compound  space group  case  functional  remark  average volume per atom [Å³/atom]  observed
ZrCdO2Se  P4/mmm, no. 123  -  PBEsol  -  18.0  -
NbWAl  Imm2, no. 44  under 16 GPa pressure  PET-OMat-S (machine-learned potential)  -  15.5  -
ordered Mg0.5Hg0.5Se  R3m, no. 160  (10-10) in-plane biaxial strain of +2%  PET-OMat-S (machine-learned potential)  -  29.4  -
LuTaS2  P-6m2, no. 187  -  PET-OMAD-S (machine-learned potential)  -  20.3  -
Cu4AgCl5  Immm  -  PET-OMat-S (machine-learned potential)  -  18.0  -
HgKCl3  Pm-3m, no. 221  -  PBEsol  doubtful  28.7  -
Al2CuCo  Fm-3m, no. 225  -  PBE  -  12.5  -
Al2SrSi2  P-3m1, no. 164  -  PW91  -  22.8  -
hexagonal NiMg2  -  -  SevenNet-0 (machine-learned potential)  -  17.1  volume 17.25 Å³/atom (diffraction)
CuLiPO4  R-3, no. 148  -  PET-OMat-S (machine-learned potential)  not the ground state  11.5  -
NiPdSi2  P21, no. 4  (010) in-plane biaxial strain of +1%  PBE  -  13.1  -
Ga2InN3  I-4m2, no. 119  (001) in-plane biaxial strain of +2%  GFN1-xTB (tight binding)  -  14.4  -
ordered Hf0.25Ti0.75Si  Pm, no. 6  -  MACE-MPA-0 (machine-learned potential)  -  15.4  -
MgZnIn4O8  F-43m  -  PBEsol  -  12.8  -
ordered Mg0.25Cd0.125Zn0.625O  R3m, no. 160  (0001) in-plane biaxial strain of +1.5%  PBE  -  13.1  -
akimotoite (magnesium metasilicate)  -  (0001) in-plane biaxial strain of +3%  MACE-MPA-0 (machine-learned potential)  -  9.5  unstrained MgSiO3 (R-3): volume 8.75 Å³/atom (diffraction)
InTaScC  P-6m2, no. 187  -  PET-OMat-S (machine-learned potential)  -  16.9  -
SnTiSr2O6  Fm-3m, no. 225  -  MACE-MPA-0 (machine-learned potential)  -  13.0  -
PbSiO4  I-4, no. 82  -  PET-MAD-S 1.6 (machine-learned potential)  -  17.9  -
zirconium germanate  Cmmm, no. 65  -  MACE-MPA-0 (machine-learned potential)  -  11.5  ZrGeO4 (I41/a): volume 10.41 Å³/atom (diffraction)
NiSi3P4  I-42m, no. 121  -  LDA  -  17.1  volume 17.22 Å³/atom (diffraction)
PbZrO3  Amm2  +3% biaxial strain in the (100) plane  PBE  -  15.6  unstrained PbZrO3 (Amm2): volume 14.36 Å³/atom (diffraction)
PtRu2Pd3Si3  Amm2, no. 38  -  MACE-MPA-0 (machine-learned potential)  -  14.2  -
In7P6As  R3m  -  PBEsol  -  25.7  -
GeSi2N4  Pm, no. 6  -  PBEsol  -  11.1  -
VSiC2  P63mc, no. 186  -  PBEsol  -  10.9  -
Cu3LiO2  R-3m, no. 166  under 2.5 GPa pressure  PBEsol  -  12.1  -
Sc3Al2N5  C2/m  +3% biaxial strain in the (100) plane  PBEsol  -  10.6  -
Ge2HfSiO6  P4/mmm, no. 123  -  MACE-MPA-0 (machine-learned potential)  -  12.0  -
CdHgZnTe3  Cc  -  Stillinger-Weber (force field)  -  31.9  -
magnesium orthosilicate  P-3m1, no. 164  +1% uniaxial strain parallel to [0001]  PBEsol  -  10.5  unstrained Mg2SiO4 (Pnma): volume 10.31 Å³/atom (77 K, diffraction)
ordered Mg0.5Zn0.5Cl2  P-4m2, no. 115  +1% uniaxial strain parallel to [110]  PET-MAD-S 1.6+D3(BJ) (machine-learned potential)  -  24.6  -